Computed values

| formula | space group | system | functional | remark | result | measured |
|---|---|---|---|---|---|---|
| In16Ga15Si2P31 | Pm, #6 | spin-restricted | r2SCANh | - | volume per atom 22.8 Å³ per atom | - |
| Cs2Pt2In | Immm, #71 | - | r2SCAN+rVV10 | - | bulk modulus B_0 41 GPa | - |
| ThNiCu2(10-11) surface | R-3m, #166 | spin-restricted | r²SCAN | - | surface energy σ 1.51 J/m2 | - |
| SnTeO4F2 | P-421m | - | HSE | - | calculated direct gap E_g^dir 3.38 eV; calculated band gap in the presence of spin-orbit coupling 3.39 eV | - |
| W3Mo3Te8(01-12) surface | R-3, #148 | - | r²SCAN | on (01−12), next to Mo and Te | r2SCAN dissociative adsorption energy of H2 (adjacent fragments) 0.17 eV | - |
| NbGa7Sb8 | F-43m, #216 | - | r²SCAN | - | theoretical density 5.47 g/cm^3; signed distance to the hull of all other phases (positive above) 149 meV per atom; cohesive energy (E_coh) 3.02 eV/atom | - |
| KNaUSiO6 | P42/m, #84 | - | r²SCAN | - | net magnetization 0.00 μ_B/atom | - |
| strontium metatantalate | P4/mmm, #123 | - | a learned potential, on a structure that the potential relaxed and DFT didn't | - | mean atomic volume of the structure optimised with a machine-learned potential and not with DFT 13.56 Å³ per atom; MLIP formation energy (MLIP-relaxed structure, no DFT relaxation) -3.287 eV/atom; MLIP energy above competing phases (MLIP-relaxed structure, no DFT relaxation) 30 meV per atom | SrTa2O6 (Pnma): volume 13.12 Å³/atom (diffraction) |
| Na2AlF5 | Cmcm | - | r²SCAN | - | volume per atom 13.5 Å³ per atom | - |
| Ir3Ga(21-30) surface | P63/mmc, #194 | - | r²SCAN | - | WF 4.97 eV | - |
| thallium phosphide | P-3m1, #164 | - | r2SCAN+rVV10 | - | net magnetization 0.00 μ_B/atom | - |
| Hf2W3Al(02-21) surface | R-3m, #166 | - | r²SCAN | - | WF 4.25 eV | - |